First-principles data

formula & space group & case & experiment & functional & lattice thermal conductivity along c at 300 K by the Boltzmann equation in r2SCAN [W/(m K)] \\
\hline
LiSbTeO6 & R3 & temperature: 300 & - & r2SCAN & 23.18 \\
AgAlTe2 & I-42d & temperature: 300 & - & r2SCAN & 1.59 \\
InGeTe3 & R-3 & temperature: 300 & thermal conductivity = 0.75 W/(m K) (polycrystal, 95% dense, 295 K, laser flash) & r2SCAN+rVV10 & 0.72 \\
cubic Sr2Si & Fm-3m & temperature: 300 & - & r2SCAN & 6.89 \\
LiSb3O8 & P21/c & temperature: 300 & - & r2SCAN & 7.06 \\
Cd5TeS4 & I-4 & temperature: 300 & - & r2SCAN+rVV10 & 4.13 \\
stannite Cu2ZnSiTe4 & I-42m & temperature: 300, grain: 1 & - & r2SCAN & 7.36 \\
CdZn4Se4S & R3m & temperature: 300 & - & r2SCAN & 7.83 \\
Hf3SnO8 (hafnium tin oxide) & P1 & temperature: 300 & - & r2SCAN & 6.10 \\
Ba3In2Te2S4 & Imm2 & temperature: 300 & - & r2SCAN & 0.78 \\
InSiTe3 & R-3 & temperature: 300 & InSiTe3 (P-3): thermal conductivity = 0.75 W/(m K) (polycrystal, 95% dense, 295 K, laser flash) & r2SCAN+rVV10 & 0.84 \\
Cd5SeS4 & I-4 & temperature: 300 & - & r2SCAN+rVV10 & 6.85 \\
Sr2Al2SiO7 & Cmm2 & temperature: 300 & - & r2SCAN & 3.50 \\
AgCd2AlTe4 (silver cadmium aluminum telluride) & I-4 & temperature: 300 & - & r2SCAN & 2.01 \\
CuHg2AlTe4 (copper mercury aluminum telluride) & I-4 & temperature: 300, grain: 20 & - & r2SCAN & 1.24 \\
Mg5CdO6 (magnesium cadmium oxide) & P-3m1 & temperature: 300 & - & r2SCAN & 6.91 \\